Simulation summary

zinc blende indium antimonide was studied in PBE+D3(BJ) (remark: without LO-TO splitting), where its highest zone-center phonon frequency equals 173 cm-1. Experimentally, InSb (F-43m) has a highest zone-centre phonon of 180 cm⁻¹ (zinc blende, Raman spectroscopy).